Computed values

With vdW-DF3-opt2, we obtain for HfOI2 (space group R3m) (at 0.5 GPa) a volume of 23.4 Å³/atom.
With PBEsol, we obtain for HfMnO₄ (space group P2₁/c) an energy of formation of -2.64 eV/atom.
Calculations on sulfuryl dichloride (space group Fdd2) (at 4 GPa) with r2SCAN+D3(BJ) (remark: doubtful: it relaxed to a cell whose proportions differ from the given one's by over 8%) yield a mean electron mass of 1.63 m_e.
With PBEsol, we obtain for BiSF (space group P4/nmm) a computed band gap of 1.57 eV.
Calculations on ordered TiGa₀.₅Al₁.₅ (space group R3̄m) with HSE06 yield an elastic constant C44 of 103.3 GPa, a Poisson's ratio (Hill average) of 0.171, a longitudinal speed of sound in a polycrystal of 7.709 km/s, a transverse speed of sound in a polycrystal of 4.857 km/s and an elastic Debye temperature of 637.1 K.
Calculations on Ca₃RhCu (space group P2₁/m) with PET-OMAD-S (machine-learned potential) yield a volume of 23.8 Å³/atom.
With PBEsol, we obtain for InCuAl₂O₄ (space group P6̄m2) (uniaxial strain ∥ [112̄0]: -0.75%) a mean transverse strain of 0.137 %.
Calculations on AgMnSi (space group P4/nmm) with OFR2 yield a computed band gap of 0.00 eV.
With Stillinger-Weber (force field), we obtain for Cd₂Zn₂SSe₃ (space group R3m) a lowest optical phonon at the zone centre (negative if imaginary) of 53.00 cm⁻¹.
Calculations on cristobalite-type PNO (space group I2₁2₁2₁) with HSE06 yield a mean electron mass of 0.78 m_e.
With HSE12, we obtain for Cs₂PoI₆ (space group Fm3̄m) a computed smallest direct gap of 2.836 eV.
Calculations on In₂B₂As₃P (space group Fmm2) with BEEF-vdW yield a computed band gap of 0.00 eV.
Calculations on bismuth tungsten oxide (space group C2/m) ((100) in-plane biaxial strain of -3%) with r²SCAN (remark: doubtful) yield an energy relative to the unstrained cell of 22.59 meV/atom.
Calculations on VCrPt6 (space group P4/mmm) with SevenNet-l3i5 (machine-learned potential) yield an energy of formation of -0.37 eV/atom.
Calculations on CaMgSn₂O₆ (space group Pmn2₁) with MACE-MPA-0 (machine-learned potential) yield an energy of formation of -2.27 eV/atom.
With AM05, we obtain for InBi₂Se₄ (space group Pbam) (using the InBi₂S₄ cell parameters) a density of states within about 0.4 eV of the Fermi level of 0.364 states/eV per atom.
Calculations on Ba₂Y₂Sn₂O (space group I4/mmm) with MACE-MPA-0+D3(BJ) (machine-learned potential) (remark: without LO-TO splitting) yield a top optical phonon of 297 cm-1.
Calculations on ordered Mg₀.₂₅Zn₀.₇₅Se (space group P4̄m2) with BLYP yield a bulk modulus of 56 GPa.
Calculations on ScPb₂TaO₆ (space group I4/m) (at 6 GPa) with PBEsol yield a computed band gap of 2.18 eV.
With r²SCAN, we obtain for Mg4PdPt2 (space group R-3m) an energy of formation of -0.77 eV/atom.
Calculations on Sc₂Ir₃PdSi₄ (space group P4̄m2) with PBEsol+U yield a volume of 15.7 Å³/atom.
Calculations on RbHg2AlTe4 (space group I222) with GW (G0W0 from PBEsol) yield a computed smallest direct gap of 2.105 eV.
Calculations on CaZnGe (space group P6₃/mmc) with OFR2 yield a density of states within about 0.2 eV of the Fermi level of 0.201 states/eV per atom.
With OFR2, we obtain for SnSi₂ (space group Pmna) (uniaxial strain ∥ [010]: +3%) a computed band gap of 0.00 eV.
In experiments on K2MgH4 (I4/mmm), the volume is 15.82 Å³/atom (diffraction). Calculations on K₂MgH₄ (space group I4/mmm) with PBEsol yield a volume of 15.3 Å³/atom.
With HSE06+D3(BJ), we obtain for W₃VSe₈ (space group P6̄m2) ((101̄0) in-plane biaxial strain of -1.6%) a largest spin moment on one atom of 1.255 μB.
In the lab, Cd2GeO4 (amorphous) shows an optical gap of 3.4 eV. Calculations on cadmium orthogermanate (space group I4̄2d) with HSE06 yield a computed band gap of 2.70 eV.
Calculations on SbPSe (space group P4/nmm) with r²SCAN yield a density of states within about 0.2 eV of the Fermi level of 0.452 states/eV per atom.
With HSE06, we obtain for BeZnGe₂N₄ (space group I4̄) a computed band gap of 3.92 eV.
Calculations on MnCr2SnO6 (space group R3) with r²SCAN yield a volume of 10.7 Å³/atom.
With WC, we obtain for WRh3 (space group I4/mmm) (remark: doubtful: it includes the strain energy of another functional's geometry) an energy of formation of -0.26 eV/atom.
With r²SCAN, we obtain for Y4Hf3 (space group I4/mmm) (+3% biaxial strain in the (001) plane) (remark: doubtful: the average over energy may be far from the value at the Fermi level itself, and can even change the other way) a density of states within about 0.2 eV of the Fermi level of 1.580 states/eV per atom.